Computed values

Boltzmann equation in PET-MAD, on a structure that the potential relaxed and DFT didn't predicts that WMg₂Ca₂Sb₂O₁₂ in C2/m, no. 12 (temperature: 300) has a directionally averaged lattice contribution to the thermal conductivity at room temperature (MLFF + BTE) of 6.01 W/m·K, a lattice thermal conductivity along the most conductive direction at room temperature from the Boltzmann transport equation with a machine-learned potential of 8.07 W/m·K, a lattice contribution to the thermal conductivity at room temperature, minimized over direction (Boltzmann equation, ML interatomic potential) of 2.56 W/m·K, a max-to-min anisotropy ratio of the phonon thermal conductivity at room temperature from BTE calculations with a machine-learned force field of 3.16, a directionally averaged lattice thermal conductivity κ_L of the isotopically pure crystal at room temperature from the phonon BTE with an ML potential of 6.05 W/m·K and an average phonon linewidth as a percentage of frequency at room temperature from a BTE calculation with a machine learning potential (MLP) of 1.9 %.
Slack's formula on r2SCAN's elastic constants predicts that LuPaO4 in P4/mmm has a lattice thermal conductivity at room temperature from the Slack model of 12.9 W/m·K.
r2SCAN predicts that Ca₂H₂O in P3̄m1, no. 164 has a net spin moment of 0.00 μB/atom.
r2SCAN+rVV10 gives cotunnite-type SrH2 in Pnma a pressure derivative of the average refractive index (dn/dP) of 7.75 10⁻³ per GPa, a largest stress-optical coefficient of 4.13 per TPa, a maximum acousto-optic figure of merit M_2 for longitudinal waves of 2.76 10⁻¹⁵ s³/kg and a maximum Brillouin figure of merit n⁷p²/(ρv) of 113 10⁻⁹ m² s/kg.
r2SCAN gives Er7Tl in Fm-3m a mass density of 9.70 g/cc and a D(E_F) of 0.454 per eV per atom.
HSE06 predicts that germanium selenide in Cmc2₁, no. 36 has a calculated lowest direct bandgap of 0.97 eV. Experiment gives GeSe (Pnma) a smallest direct gap of 1.15 eV (single crystal, room-temperature absorption).
HSE06 predicts that NbTiSbO₆ in C2, no. 5 has a calculated bandgap of 3.33 eV.
a calculation of effective masses (r2SCAN on HSE06's structure, without spin-orbit coupling) predicts that MgNaAs in Pnma, no. 62 has an average hole effective mass of 0.94 mₑ, an electron effective mass for density of states calculations of 0.13 mₑ, a minimum directional electron effective mass of 0.14 mₑ, a maximum directional electron effective mass of 0.14 mₑ, an energy separation to the next conduction band at the CBM of 0.89 eV and a density of states effective mass of holes m_dh of 1.76 mₑ.